Simulation summary

At the PBEsol level, anti-CdI2-type dititanium monoxide (at 4 GPa) shows a volume of 11.7 Å³/atom.
According to SevenNet-l3i5 (machine-learned potential), KLaHfTiO6 (F-43m) (at 3 GPa) has a volume of 12.9 Å³/atom.
According to LDA, niobium monophosphide (P-6m2) has a volume of 15.3 Å³/atom.
At the PBE level, Na3VAs2Cl2 (Fmm2) shows a volume of 29.6 Å³/atom.
According to PET-OMat-S (machine-learned potential), Au2P3 (C2/m) (at 3 GPa) has a volume of 18.7 Å³/atom. Measurements on Au2P3 (C2/m) at ambient pressure find a volume of 18.77 Å³/atom (diffraction).
According to r²SCAN, SrGeS3 (R32) has a volume of 23.9 Å³/atom.
At the PBEsol level, In2Ga2PAs2Sb (Pmm2) (+0.8% uniaxial strain along [001]) shows a volume of 26.2 Å³/atom.
According to rSCAN, BaSrZr2O6 (P4/mmm) (at 1.5 GPa) has a volume of 14.4 Å³/atom.